First-principles data

Mg3V2O8 (Cmce), +1% biaxial strain in the (100) plane by r²SCAN (remark: without LO-TO splitting) → highest zone-center phonon 922 cm-1
V₂Al (#63), +1% biaxial strain in the (010) plane by HSE (remark: without LO-TO splitting) → highest zone-center phonon 387 cm-1
TaNbWCu (#99) by SevenNet-0 (machine-learned potential) (remark: without LO-TO splitting) → highest zone-center phonon 159 cm-1
Ga₂TeSe (#99) by GGA-PBEsol (remark: without LO-TO splitting) → highest zone-center phonon 170 cm-1
Zr₃GaC (#221) by HSE (remark: without LO-TO splitting) → highest zone-center phonon 613 cm-1
TiNb2B6 (R-3m) by PET-OMAD-S (machine-learned potential) (remark: without LO-TO splitting) → highest zone-center phonon 827 cm-1
SrTaP₂O₈ (#12), -2% biaxial strain in the (001) plane by r²SCAN (remark: without LO-TO splitting) → highest zone-center phonon 1204 cm-1
CdSnPAs (#24), -1% biaxial strain in the (100) plane by GGA-PBEsol (remark: without LO-TO splitting) → highest zone-center phonon 321 cm-1
MgHg₃ZnTe₅ (#160), +1.2% uniaxial strain along [11-20] by r²SCAN (remark: doubtful: differences from other cells or methods may come from unequal k-meshes, smearings or other settings; without LO-TO splitting) → highest zone-center phonon 259 cm-1
MgPb₂S₂Se (#139) by GGA-PBEsol (remark: without LO-TO splitting) → highest zone-center phonon 265 cm-1
NiSi (#59), +2.25% shear strain between [001] and [010] by r²SCAN (remark: without LO-TO splitting) → highest zone-center phonon 423 cm-1 [experiment: NiSi (Pnma): highest zone-centre phonon = 398 cm⁻¹ (film, Raman scattering at room temperature)]
V5Ni (P2/m) by MEAM (force field) (remark: without LO-TO splitting) → highest zone-center phonon 327 cm-1
zincblende MgS by r²SCAN (remark: without LO-TO splitting) → highest zone-center phonon 336 cm-1 [experiment: MgS (Fm-3m): highest zone-centre phonon = 240 cm⁻¹ (infrared spectroscopy)]
Sn₃SiO₈ (#65) by PET-OMAD-S (machine-learned potential) (remark: without LO-TO splitting) → highest zone-center phonon 775 cm-1
Cd₂Zn₂S₃Se (#38) by PET-MAD-S 1.6 (machine-learned potential) (remark: without LO-TO splitting) → highest zone-center phonon 312 cm-1
YRhAl₅ (#123) by GGA-PBEsol (remark: without LO-TO splitting) → highest zone-center phonon 358 cm-1
PbGeAs₂ (#122) by GGA-PBEsol (remark: doubtful: differences from other cells or methods may come from unequal k-meshes, smearings or other settings; without LO-TO splitting) → highest zone-center phonon 265 cm-1
CsBrF₂ (#58), +0.5% biaxial strain in the (010) plane by GGA-PBEsol (remark: without LO-TO splitting) → highest zone-center phonon 450 cm-1
Cd4ZnSeTe4 (R3m) by r²SCAN (remark: without LO-TO splitting) → highest zone-center phonon 190 cm-1
defect chalcopyrite CdAl₂S₄ by GGA-PBEsol (remark: without LO-TO splitting) → highest zone-center phonon 446 cm-1 [experiment: highest zone-centre phonon = 449 cm⁻¹ (single crystal, Raman scattering)]
GaAlPAs (#160), -3% uniaxial strain along [0001], other dimensions held by GFN1-xTB (tight binding) (remark: without LO-TO splitting) → highest zone-center phonon 417 cm-1
chalcopyrite ZnSnN₂ (#122) by HSE (remark: without LO-TO splitting) → highest zone-center phonon 687 cm-1
BSi₂As (#122) by PET-MAD-S 1.6+D3(BJ) (machine-learned potential) (remark: without LO-TO splitting) → highest zone-center phonon 746 cm-1
TaMo₂CN₂ (#8) by PET-OMat-S (machine-learned potential) (remark: without LO-TO splitting) → highest zone-center phonon 671 cm-1
AgBr₃ (#166) by r²SCAN (remark: without LO-TO splitting) → highest zone-center phonon 177 cm-1
CuAl₃N₂S₂ (#115) by MACE-MPA-0 (machine-learned potential) (remark: without LO-TO splitting) → highest zone-center phonon 638 cm-1
eta-Hf3N2 (R-3m), at 4.5 GPa by r²SCAN (remark: without LO-TO splitting) → highest zone-center phonon 535 cm-1
Cd₆HfO₈ (#225), on the lattice of Ca6HfO8 by r²SCAN+D3(BJ) (remark: without LO-TO splitting) → highest zone-center phonon 592 cm-1
LuTeCl (#129) by GGA-PBEsol (remark: without LO-TO splitting) → highest zone-center phonon 284 cm-1
MgYSn2 (P4/mmm) by GGA-PBEsol (remark: without LO-TO splitting) → highest zone-center phonon 211 cm-1
Au₂Cu₃ (#139) by HSE (remark: without LO-TO splitting) → highest zone-center phonon 195 cm-1
Hg2Ge2P3As (C2) by GGA-PBEsol (remark: without LO-TO splitting) → highest zone-center phonon 366 cm-1